compound  space group  case  theory  result  observed
NbNi₂TiZn₂  P-3m1  biaxially strained by +0.75% in the (0001) plane  DFT (r2SCAN)  volume per atom 13.5 Å3/atom  -
Sr3LaTa2Fe2O12  P1  no spin  DFT (PBEsol)  density of states N(E) averaged over approximately EF ± 0.4 eV 0.482 states/eV per atom; relative energy vs. the run started from ferromagnetic order 247.5 meV per Fe atom  -
Cr₂Si₃Y₂  C2/m  -  DFT (r2SCAN)  volume per atom 19.0 Å3/atom  -
Ga₂Mg₃Pd₄  P-3m1  -  DFT (PBEsol)  density of states N(E) averaged over approximately EF ± 0.2 eV 0.368 states/eV per atom  -
PdZnIn4  P4/mmm  -  DFT (PBEsol)  density of states N(E) averaged over approximately EF ± 0.2 eV 0.356 states/eV per atom; modulus of rigidity (Hill average) 26.55 GPa; VRH Young's modulus 70.07 GPa; elastic stiffness coefficient c11 106.2 GPa; elastic stiffness coefficient c12 52.05 GPa; elastic stiffness coefficient c13 46.44 GPa  -
C₄CuN₆  P4₂/mnm  -  hybrid DFT (HSE06)  maximum local spin moment 0.759 μ_B  C4CuN6 (Pnnm): ordered moment 1.05 μB (powder, for Cu)
Pb4PtSe2Te3  I4mm  -  HISS  theoretical band gap Eg 0.00 eV  -
S₆SnTiV  P-31c  -  MS-PBEl  net spin moment 0.11 μB/atom  -
O₈PSc₂V  I-4m2  -  PET-OMat-S (machine-learned potential)  volume per atom 11.5 Å3/atom  -
MgN₄Sc₂Si  I-42m  using the MgGa₂SiN₄ cell parameters  DFT (r2SCAN)  theoretical lowest direct band-gap energy E_dir 3.386 eV  -
Ag₂CoLa₄  C2/m  -  DFT (r2SCAN)  density of states N(E) averaged over approximately EF ± 0.2 eV 0.843 states/eV per atom  -
Ba4Ge  I4/m  -  r²SCAN+SOC  volume per atom 51.4 Å3/atom  -